Simulation summary

* MgMn6Sn6 (space group P6/mmm): r2SCAN net magnetic moment μ 1.3 μ_B/atom
* La3Ag (space group P63/mmc), at 1 gigapascals: PBEsol lattice parameter a 7.104 Å, c lattice constant 5.161 Å, crystallographic density D_x 7.723 g/cc, mean NN distance 3.217 Å, shortest Ag–neighbor distance in the first coordination shell 3.217 Å, maximum first-shell Ag–neighbour separation r_max 3.554 Å
* LaAl2Ge2 (space group P-3m1), -0.75% biaxial strain in the (0001) plane: PET-MAD-S 1.6 (machine-learned potential) (remark: without LO-TO splitting) top zone-centre optical mode 306 cm⁻¹
* LaLuO3 (space group P3m1), -1.6% biaxial strain in the (0001) plane: HSE06 calculated E_g^dir 5.968 eV [experiment: LaLuO3 (Pnma): optical gap = 5.6 eV (at an unstated temperature, on a single crystal)]
* Sc2InN3 (space group P-3m1): PBEsol electron effective mass m* 0.34 m₀
* Ba2SbI (space group P4/mmm), +2.4% biaxial strain in the (001) plane, other dimensions held: PBE mean NN distance 3.508 Å, shortest Ba–neighbor distance in the first coordination shell 3.508 Å, maximum first-shell Ba–neighbour separation r_max 3.674 Å
* La2FeAlO6 (space group Fm-3m): PBEsol net magnetic moment μ 0.1 μ_B/atom
* D022 ZrAl3: PBE DOS near E_F (about ±0.2 eV) 0.346 states/eV per atom